[RPBE+D3] zinc-blende gallium phosphide, +1.2% biaxial strain parallel to (001): average volume per atom = 21 Å³ per atom; vs expt.: unstrained GaP (F-43m): volume 20.24 Å³/atom (diffraction)
[revPBE] Au3Ag3Sn2 [No. 25], pressure: 5 GPa: average volume per atom = 20 Å³ per atom
[PET-OMat-S (machine-learned potential)] B2 PtAl: average volume per atom = 15 Å³ per atom
[MACE-MPA-0 (machine-learned potential)] MnAlO3 [No. 2], -1.2% biaxial strain parallel to (001): average volume per atom = 10 Å³ per atom
[PET-OMAD-S (machine-learned potential)] SrCuO2 [Cmcm]: average volume per atom = 14 Å³ per atom
[PBEsol] TaGe [P63/mmc]: average volume per atom = 21 Å³ per atom
[CHGNet 0.3.0 (machine-learned potential)] europium disilicide (EuSi2) [No. 141]: average volume per atom = 21 Å³ per atom; vs expt.: EuSi2 (P6/mmm): volume 21.24 Å³/atom (diffraction)
[PET-OMat-S (machine-learned potential)] Pt2Ni2GeSi3 [Pm]: average volume per atom = 14 Å³ per atom